Computed values

DFT-PBEsol predicts that Cu₂ZnPbS₂Se₂ [P1] has a theoretical band gap Eg of 0.00 eV.

optB88-vdW gives Ta₂SnSi₃C₆ [P1] a theoretical band gap Eg of 0.00 eV.

HSE06+D3 predicts that TiSnPtS6 [R3] (+1% biaxial strain in the (0001) plane) has a theoretical band gap Eg of 1.43 eV.

HSEsol gives NbMo₃Co₃ [P6̄m2] (under uniaxial strain of -2.25% in the [112̄0] direction) a theoretical band gap Eg of 0.00 eV.

r2SCAN-L gives LaZnNb₂O₇Cl [P4/mmm] a theoretical band gap Eg of 1.77 eV.

DFT-HSE06 gives Cd₂Zn₃Te₂O₃ [P1] (using the Mg₂Zn₃Te₂O₃ cell parameters) a theoretical band gap Eg of 0.90 eV.

DFT-HSE06 predicts that Na₂Bi₂O₂SSe [Cmm2] (P4mm-ordered) has a theoretical band gap Eg of 1.66 eV.

HSE06+D3 predicts that carbon dioxide [Pbcn] (biaxial ε∥ = -1.5%, (100) plane) has a theoretical band gap Eg of 8.36 eV.

DFT-PBEsol gives WMoIrCu [Pmm2] (+1% uniaxial strain along [010]) a theoretical band gap Eg of 0.00 eV.

HSE06@PBE gives CsPbCO₃H [P6̄m2] (at 4.5 gigapascals) a theoretical band gap Eg of 1.56 eV.

DFT-r2SCAN predicts that TiVO4 [Pmn21] (on the lattice of VWO4) has a theoretical band gap Eg of 0.00 eV.

DFT-PBEsol gives Nb₆Re₇ [R3̄m] a theoretical band gap Eg of 0.00 eV.

DFT-r2SCAN predicts that VCo [Pm-3m] (+3% uniaxial strain along [111]) has a theoretical band gap Eg of 0.00 eV.

GLLB-SC predicts that CdHgS2 [P21/m] has a theoretical band gap Eg of 1.44 eV.

rVV10 gives hafnium molybdate [P3̄m1] (remark: doubtful: it relaxed to a cell whose proportions differ from the given one's by over 8%) a theoretical band gap Eg of 3.23 eV.

PBE0 predicts that Ba₂Al₂O₅ [P4/mmm] has a theoretical band gap Eg of 3.40 eV.

DFT-r2SCAN gives RhSn₂ [Pnma] ([001]–[100] shear strain: +3.6%) a theoretical band gap Eg of 0.00 eV. Experiment gives unstrained RhSn2 (C16, I4/mcm) a band gap of 0 eV (a metal, no gap).

DFT-HSE06 predicts that B6P3AsSb2 [P3m1] has a theoretical band gap Eg of 0.84 eV.

DFT-PBEsol predicts that Co2AlSi [Fm-3m] (spins alternating (110) planes) has a theoretical band gap Eg of 0.00 eV.

PBEsol+DMFT gives iron palladium [R3̄m] a theoretical band gap Eg of 0.00 eV.

mBEEF gives Au₅Zn₄Ge [P4/mmm] (at 16 gigapascals) a theoretical band gap Eg of 0.00 eV.

rev-vdW-DF2 gives ZrSn₃S₆Te₂ [P3m1] a theoretical band gap Eg of 0.00 eV.

DFT-HSE06 predicts that NaPbCoH₆ [Cm] has a theoretical band gap Eg of 2.67 eV.

r2SCANh predicts that orthorhombic stannous selenide [Pnma] (under uniaxial strain of +0.75% in the [001] direction) has a theoretical band gap Eg of 1.26 eV. Experimentally, unstrained SnSe (Pnma) has a band gap of 0.88 eV (polycrystal, 95% dense, UV-Vis-NIR reflectance).

BEEF-vdW gives SrAuGe₂ [Cmcm] a theoretical band gap Eg of 0.00 eV.

DFT-HSE06 predicts that NbP2 [C2/m] (-3% biaxial strain in the (010) plane, other dimensions held) has a theoretical band gap Eg of 0.00 eV.

optB86b-vdW predicts that LiLuPdGe [F4̄3m] has a theoretical band gap Eg of 0.41 eV.

HSE06@PBE predicts that dilithium cyanamide [I4/mmm] (biaxial ε∥ = -1%, (001) plane) has a theoretical band gap Eg of 4.87 eV.

rVV10 predicts that Mo2NbSnS8 [Amm2] (-1.6% uniaxial strain along [001]) has a theoretical band gap Eg of 0.00 eV.

DFT-HSE06 gives Y2WMoSi2C [Cm] a theoretical band gap Eg of 0.00 eV.

HSE06+D3(BJ) gives C7H9NO2S [P1] (+0.75% biaxial strain in the (100) plane) a theoretical band gap Eg of 5.13 eV.

DFT-r2SCAN predicts that La4GePTe2 [Imma] (Imma order with 62% unlike pairs) has a theoretical band gap Eg of 0.00 eV.